DFT results

chalcopyrite MnGeP2; r²SCAN+rVV10 (remark: in its own antiferromagnetic order); magnetic moment per atom: 0.0 μ_B/atom
CaMg2Bi2 (P-3m1); PBE; ΔE_f: -0.6 eV/atom
NaCl-type BaO; BLYP; atomic volume: 23 Å³ per atom
spinel ZnGa2O4 (Fd-3m); B3LYP; a-axis lattice constant: 8.410 Å [lab value: a = 8.333 Å (powder, X-ray diffraction)]
M'-YTaO4 (P2/c), on the r2SCAN structure; PBE0; calculated minimum vertical gap between the valence and conduction bands: 6.89 eV [lab value: YTaO4 (C2/c): band gap 5.0 eV (transmittance)]
RbFeMo2O8 (P-3m1); revPBE (remark: without LO-TO splitting); highest phonon wavenumber at q = 0 (without LO–TO splitting): 920 1/cm
AlB2-type TiB2; r²SCANh; a-axis lattice constant: 3.018 Å; lattice parameter c: 3.214 Å [lab value: a = 3.028 Å (hexagonal)]
GaNb4S8 (F-43m); optB88-vdW; atomic volume: 20 Å³ per atom [lab value: volume 19.15 Å³/atom (50 K, diffraction)]
zincospiroffite (Zn2Te3O8); HSE06+D3; optical permittivity ε_opt: 3.88
AlO(OH) (Pmn21); PBE0; atomic volume: 7 Å³ per atom [lab value: volume 7.05 Å³/atom (diffraction)]
Ti2SnC MAX phase; HSEsol; a-axis lattice constant: 3.117 Å; lattice parameter c: 13.660 Å [lab value: a = 3.163, c = 13.675 Å]
β-CdTeO3 (Pnma), using the r²SCAN-relaxed structure; r²SCANh; calculated electronic band gap: 3.8 eV [lab value: CdTeO3 (phase not stated): band gap 3.9 eV (direct)]
1T-PtS2; PBEsol; ΔE_f: -0.4 eV/atom [lab value: formation enthalpy -26 kcal/mol (298 K)]
NaCl-type ThS; PET-OMat (a learned potential that was trained on PBE), at its own relaxed structure and not DFT's; ΔE_f: -1.8 eV/atom [lab value: formation enthalpy -418.7 kJ/mol (face-centred cubic)]
ZrSiS (P4/nmm); HSE06 (remark: the same as without the splitting, since it is a metal in HSE06); frequency of the highest optical mode at Γ with LO–TO splitting: 345 1/cm
tenorite (CuO); PBE+D3; site-resolved spin magnetic moment of Cu: 0.00 μ_B [lab value: ordered moment 0.68 μB (monoclinic tenorite, AF1 collinear AFM phase, for Cu, neutron diffraction)]
cubic Laves phase SmRh2; r2SCAN; atomic volume: 18 Å³ per atom [lab value: volume 17.61 Å³/atom (diffraction)]
V (Im-3m); BEEF-vdW; site-resolved spin magnetic moment of V: 0.00 μ_B
Ba3MgNb2O9 (P-3m1); r²SCAN+D4; a-axis lattice constant: 5.773 Å; lattice parameter c: 7.085 Å [lab value: a = 5.8, c = 7.09 Å (powder X-ray diffraction)]
FeCr2O4 (Fd-3m); LAK (remark: in its own antiferromagnetic order); magnetic moment per atom: 0.0 μ_B/atom [lab value: saturation moment per atom 0.11 μB (spinel)]
orthorhombic GeSe; PBEsol; static dielectric constant: 36
rocksalt AgBr; r²SCAN+rVV10; bulk modulus B_0: 50 GPa [lab value: bulk modulus 40.7 GPa (298 K, adiabatic)]
alpha-Al; vdW-DF3-opt2; effective isotropic shear modulus μ: 28.3 GPa; polycrystalline elastic modulus E: 75.6 GPa; isotropic transverse contraction ratio: 0.336; C11: 111 GPa; C12: 59.8 GPa; C13: 59.8 GPa [lab value: shear modulus 27.2 GPa (A1 (fcc), polycrystal), Young's modulus 68.9 GPa (fcc), Poisson's ratio 0.34 (pure, soft), C11 108 GPa (fcc), C12 61.3 GPa (cubic, single crystal, 298 K)]
rock-salt SnTe (Fm-3m); MS2; bulk modulus B_0: 44 GPa [lab value: bulk modulus 44.7 GPa (cubic, single crystal, 150 K, from single-crystal elastic constants)]